Simulation summary

B3 AlP by HSE06@PBE → calculated band gap 2.3 eV; vs expt.: band gap = 2.5 eV
Sc2GaAlO6 (R3) by MACE-MPA-0 (machine-learned potential) → Hill shear modulus 87.38 GPa, Hill Young's modulus EH 224.7 GPa, C11 336.1 GPa, C12 156.0 GPa, C13 97.03 GPa, C33 240.9 GPa